DFT results

compound, symmetry, system, functional, result, measured
TaNb2Au6, R-3m, -, HSE06, volume 17.1 Å³ per atom, -
AuPd2, I4/mmm, -, PBEsol, volume 15.3 Å³ per atom, -
Cs2LiInCl6, P-3m1, -, r2SCAN+D3(BJ)-ATM, volume 28.3 Å³ per atom, Cs2LiInCl6 (R-3m): volume 28.02 Å³/atom (diffraction)
Ga2AlN2As, P3m1, -, vdW-DF-cx, energy of formation -0.42 eV per atom, -
YScGe2O7, C2, -, SevenNet-l3i5 (machine-learned potential), volume 13.5 Å³ per atom, -
Cd3HgZn2Te6, P3m1, -, r2SCAN, hole mass (harmonic mean over directions) 0.203 m_e, -
Sr2PtO4, Cmmm, -, r2SCAN, density 6.128 g/cm³; mean distance to the nearest neighbour 2.193 Å; lattice constant a 7.358 Å; lattice constant b 9.628 Å; lattice constant c 3.323 Å; mean distance from Sr to its 6 nearest neighbours 2.493 Å, -
ZrS2, R-3m, "+1% biaxial strain in the (0001) plane, other dimensions held", HSE06+D3(BJ), "computed smallest direct gap 2.148 eV; energy relative to the unstrained cell 2.386 meV/atom; mean in-plane stress, positive in tension 1.738 GPa", -